{"formula": "Ge2BiNbO6", "sg": "No. 146", "xc": "DD-RSH-CAM", "calculated direct gap Eg,dir [eV]": 3.570}
{"formula": "Be4SO3", "sg": "No. 38", "case": "+2% biaxial strain parallel to (001)", "xc": "hybrid DFT (HSE06)", "calculated direct gap Eg,dir [eV]": 4.320}
{"formula": "YScIn2N4", "sg": "No. 99", "xc": "DFT-PBEsol", "calculated direct gap Eg,dir [eV]": 0.575}
{"formula": "Mg2NbN3", "sg": "No. 15", "xc": "hybrid DFT (HSE06)", "calculated direct gap Eg,dir [eV]": 3.031}
{"formula": "NaCaBN2", "sg": "I-4m2", "xc": "hybrid DFT (HSE06)", "calculated direct gap Eg,dir [eV]": 3.264}
{"formula": "GaBP2", "sg": "No. 115", "case": "[100] axis strained uniaxially by -0.8%", "xc": "HSEsol", "calculated direct gap Eg,dir [eV]": 1.341}
{"formula": "Hf2ZrSSe5", "sg": "No. 8", "case": "(001) plane strained biaxially by +2%, remaining dimensions unchanged", "xc": "HSE06+D3", "calculated direct gap Eg,dir [eV]": 2.122, "energy relative to the unstrained structure [meV atom⁻¹]": 8.763, "average in-plane stress (tensile positive) [GPa]": 2.655}
{"formula": "calcium fluoride (CaF2)", "sg": "No. 189", "lab value": "CaF2 (Fm-3m): smallest direct gap 12.1 eV (far-UV reflectance)", "xc": "hybrid DFT (HSE06)", "calculated direct gap Eg,dir [eV]": 9.367}
{"formula": "palladium tetrachloride (PdCl4)", "sg": "No. 109", "xc": "HSE03", "remark": "doubtful", "calculated direct gap Eg,dir [eV]": 1.043}
{"formula": "SrPb5Te6", "sg": "No. 12", "xc": "HISS+SOC", "calculated direct gap Eg,dir [eV]": 0.733}
{"formula": "Mg2Zn2S3Te", "sg": "No. 38", "case": "[010] axis strained uniaxially by -1.2%", "xc": "DFT-PBEsol", "calculated direct gap Eg,dir [eV]": 0.965}
{"formula": "BSbO4", "sg": "No. 216", "xc": "HISS+SOC", "calculated direct gap Eg,dir [eV]": 5.440}
{"formula": "cubic magnesium hexafluorozirconate", "xc": "TM", "calculated direct gap Eg,dir [eV]": 6.865}
{"formula": "HAlSe2", "sg": "No. 8", "xc": "DFT-PBEsol", "calculated direct gap Eg,dir [eV]": 2.417}
{"formula": "Ca3S2Se", "sg": "No. 164", "xc": "DFT-PBEsol", "calculated direct gap Eg,dir [eV]": 2.726}
{"formula": "NaBeAs", "sg": "No. 187", "case": "in the NaBeP lattice", "xc": "rSCAN", "calculated direct gap Eg,dir [eV]": 1.595}